{"formula": "hcp Ag", "xc": "rev-vdW-DF2", "average volume per atom [Å³/atom]": 17.3, "experiment": "volume 17.81 Å³/atom (diffraction)"}